DFT results

PBEsol predicts that HfSi3C3Sn (space group Cm) has a DOS within ~0.2 eV of E_F of 0.262 states/eV per atom.
PBEsol gives Si5C4Ge (space group Cm) a DOS within ~0.2 eV of E_F of 0.118 states/eV per atom.
PBE+D3(BJ) predicts that NbWS2Te2 (space group P-6m2) has a DOS within ~0.2 eV of E_F of 0.669 states/eV per atom.
GW (G0W0 from PBEsol) gives Zr3HfO8 (space group I-42m) a calculated minimum direct band gap of 5.803 eV.
PET-OMat-S+D3(BJ) (machine-learned potential) gives WMoS2Se2 (space group P-6m2) (+1% uniaxial strain along [1-100]) a volume per atom of 18.7 Å3/atom.
PBE+D3(BJ) gives a two-dimensional structure of As2Te3 (in-plane strain: +2.4%, biaxial) an electron affinity (EA) of 4.50 eV.
r2SCAN predicts that Ba2SnO4 (space group Pnma) has a volume per atom of 19.0 Å3/atom. Experiment gives Ba2SnO4 (I4/mmm) a volume of 16.17 Å³/atom (diffraction).
r2SCAN gives rutile TiO2 (space group P42/mnm) a calculated minimum direct band gap of 2.189 eV. Experiment gives it a smallest direct gap of 3.2 eV (rutile).
LDA (VWN) predicts that Li8HfO6 (space group R-3) (+1.6% biaxial strain in the (0001) plane) (remark: doubtful: it includes the strain energy of another functional's geometry) has a strain energy of 8.571 meV atom⁻¹.
PBE gives NbVCSi (space group R3m) a DOS within ~0.2 eV of E_F of 0.916 states/eV per atom and an avg. Fermi velocity v_F of 3.445 10⁵ m/s.
PW91 gives AlGaAsSb (space group C2/m) a DOS within ~0.2 eV of E_F of 0.349 states/eV per atom and an avg. Fermi velocity v_F of 10.53 10⁵ m/s.
PET-OMAD-S (machine-learned potential) predicts that ZrTa (space group Cmmm) has a bulk modulus B of 125 GPa.
PET-OMat-S (machine-learned potential) gives BeSiN2 (space group P3m1) a volume per atom of 8.6 Å3/atom. Measurements on BeSiN2 (Pna21) find a volume of 8.36 Å³/atom (diffraction).
PBE gives alpha-MnTe (-3% uniaxial strain parallel to [0001]) an avg. Fermi velocity v_F of 2.702 10⁵ m/s, a highest spin moment of any atom of 3.955 Bohr magnetons, a strain energy of 3.837 meV atom⁻¹ and a uniaxial stress (tension positive) of -1.548 GPa. Experiment gives unstrained MnTe (NiAs type, P63/mmc) an ordered moment of 5 μB (for Mn).
LDA gives a two-dimensional structure of Nb2Se3Te (remark: doubtful) a work function φ of 5.65 eV.
r2SCAN predicts that Hf4PbSrBa2O12 (space group I4/mmm) (-0.8% uniaxial strain parallel to [100]) has a strain energy of 0.717 meV atom⁻¹ and a uniaxial stress (tension positive) of -2.093 GPa.